Simulation summary

r²SCAN predicts that tetragonal RhIr2 (space group I4/mmm, no. 139) has a volume of 14 Å³/atom. r2SCAN+U predicts that monoclinic KLiPu2Cl8 (space group P2/m, no. 10) has a calculated band gap of 2.0 eV. r2SCAN+SOC predicts that orthorhombic Cs2TlMgCl5 (space group Immm, no. 71) has a valence spin splitting of 0.00 meV, a valence spin splitting coefficient α of 0.00 eV Å, a conduction spin splitting of 0.00 meV and a conduction spin splitting coefficient α of 0.00 eV Å. r²SCAN gives tetragonal Sc5ZrCo4 (space group P4/mmm, no. 123) a resistivity times mean free path along worst axis of 207 ×10⁻¹⁶ Ω m². r²SCAN predicts that monoclinic YSc2 (space group C2/m, no. 12) has an elastic constant (C46) of 0.2 GPa. r2SCAN+rVV10 gives cubic Zr6RuCl15 (space group Im-3m, no. 229) a field gradient Vzz (Zr) of -6.01 ×10²¹ V/m², a field gradient's asymmetry (Zr) of 0.00, a quadrupole coupling size (Zr) of 25.6 MHz, a highest NQR line (Zr) of 7.68 MHz and a field gradient Vzz (Ru) of 0.00 ×10²¹ V/m². r²SCAN predicts that ThMgHg (space group P-62m) has a states at the Fermi level of 0.21 per eV per atom. r2SCAN+rVV10 predicts that monoclinic ordered NbTe0.5S1.5 (space group Pm, no. 6) has an electron mass within layers of 2.0 m_e, an electron density of states mass of 6.6 m_e, an effective density of conduction states at 300 K of 4.3e+20 per cm³, a distance to the next conduction band of its spin of 0.00 eV, a hole mass of 4.2 m_e and a hole mass within layers of 3.0 m_e. r2SCAN+SOC gives orthorhombic InVO4 (indium orthovanadate) (space group Pnc2, no. 30) a valence spin splitting of 9 meV and a conduction spin splitting of 0.00 meV. r2SCAN+U gives tetragonal Ba2CaCu2MoO8 (space group P4/mmm, no. 123) a net moment of 0.0 μB/atom. r2SCAN+rVV10 gives monoclinic RbCuCl4 (space group P21/c, no. 14) a mean Bader basin volume (Rb) of 26.6 Å³, a mean Bader basin volume (Cu) of 12.7 Å³ and a mean Bader basin volume (Cl) of 30.1 Å³. r²SCAN gives orthorhombic Mg3Hf2Zr2 (space group Cmmm, no. 65) a colour CIELAB (L*) of 86, a colour CIELAB (a*) of -2, a colour CIELAB (b*) of 3 and a colour CIELAB (C*) of 4. r2SCAN+U predicts that Ti7O13 (space group P-1) has an elastic constant (C45) of -12.2 GPa, an elastic constant (C46) of -8.5 GPa and an elastic constant (C56) of -10.7 GPa. r²SCAN predicts that monoclinic Ba2CaSn2 (space group C2/m, no. 12) has an elastic constant (C44) of 18.1 GPa, an elastic constant (C55) of 21.4 GPa, an elastic constant (C66) of 24.5 GPa, an elastic constant (C15) of -2.3 GPa, an elastic constant (C25) of 2.6 GPa and an elastic constant (C35) of -4.3 GPa. r2SCAN+rVV10 gives monoclinic CsRbSn2Cl6 (space group C2/c, no. 15) a quadrupole coupling size (Rb) of 5.97 MHz, a highest NQR line (Rb) of 3.00 MHz, a field gradient Vzz (Sn) of -16.7 ×10²¹ V/m² and a field gradient's asymmetry (Sn) of 0.09. r²SCAN gives trigonal BaScIO6 (space group P312, no. 149) a hole mass (in the ab plane) of 8.0 m_e and a hole mass (along c) of 5.4 m_e. HSE predicts that monoclinic PbCu2F6 (space group C2/m, no. 12) has a calculated least direct gap of 4.41 eV and a calculated band gap with spin-orbit coupling of 4.35 eV. r²SCAN predicts that YBO2Te (space group Cmc21) has an elastic constant (C11) of 112 GPa, an elastic constant (C12) of 12.7 GPa, an elastic constant (C13) of 13.7 GPa, an elastic constant (C22) of 55.1 GPa, an elastic constant (C23) of 22.4 GPa and an elastic constant (C33) of 173 GPa. r²SCAN predicts that tetragonal DyPd2Si2 (space group I4/mmm, no. 139) has a colour CIELAB (L*) of 77, a colour CIELAB (a*) of 3, a colour CIELAB (b*) of 12 and a colour CIELAB (C*) of 12. r2SCAN shifted to the HSE06 gap predicts that cubic Er3Cu3Sb4 (space group I-43d, no. 220) (remark: 4f levels left out) has a refractive index at long wavelengths of 4.59, an electronic permittivity of 21.1, a refractive index at 589 nm of 5.18, an onset of direct absorption at 1 per μm of 0.87 eV, a calculated onset above band gap of 0.21 eV and an onset of direct absorption at 10 per μm of 1.44 eV. HSE gives CaNi2O3(O2) (space group Pmmn) a sizes of the largest moments within atomic spheres (Ni) of 0.86 μB. r²SCAN gives Mg2Rh2In3 (space group C2/m) a shear modulus of 29.6 GPa, a Young's modulus of 79.3 GPa, a Poisson ratio of 0.34, a density of 7.24 g/cm³, a hydrostatic bulk modulus of 78.4 GPa and a universal anisotropy index of 1.6. r²SCAN gives orthorhombic Sc3Zn2Al (space group Cmmm, no. 65) a plasma frequency of 3.54 eV, a rms Fermi velocity of 3.28 ×10⁵ m/s, a resistivity times mean free path of 15.5 ×10⁻¹⁶ Ω m², a lowest plasma frequency of 3.27 eV, a highest plasma frequency of 3.89 eV and a resistivity times mean free path along best axis of 13.3 ×10⁻¹⁶ Ω m². HSE gives rhombohedral KAg2CrCl6 (space group R3, no. 146) a calculated least direct gap of 2.96 eV. r²SCAN gives V2NiRh3 (space group Cmmm) a mean Bader charge (V) of 1.18 e, a mean Bader charge (Ni) of -0.12 e and a mean Bader charge (Rh) of -0.75 e. GW (G0W0 from r2SCAN) gives 2H-MoTe2 (space group P63/mmc) a calculated band gap of 1.1 eV. In the lab, it shows a band gap of 0.88 eV (2H, 300 K, infrared measurement at ambient conditions). r²SCAN predicts that monoclinic HgSnGeO5 (space group C2/c, no. 15) has an energy of formation of -1.5 eV/atom. HSE predicts that orthorhombic Fe3(PO4)2(OH)3 (space group Pbcn, no. 60) has a sizes of the largest moments within atomic spheres (Fe) of 4.05 μB. r²SCAN predicts that monoclinic HfZrTiPd4As4 (space group Pm, no. 6) has an elastic constant (C46) of -1.9 GPa. r2SCAN+rVV10 shifted to the HSE06 gap predicts that orthorhombic CH3CsN2O (space group P212121, no. 19) has a refractive index at 589 nm (along a) of 1.66, a refractive index at 589 nm (along b) of 1.66 and a refractive index at 589 nm (along c) of 1.70. r²SCAN predicts that La6ZnGe (space group I4/mmm) (remark: elastically unstable) has a density of 6.61 g/cm³. r²SCAN gives ReO3-type aluminum trifluoride an electrons per atom (filled shells, Al 3p) of 0.5, a band centre from the valence band top (filled shells, Al 3p) of -3.73 eV, an electrons per atom (filled shells, F 2p) of 5.7 and a band centre from the valence band top (filled shells, F 2p) of -2.11 eV.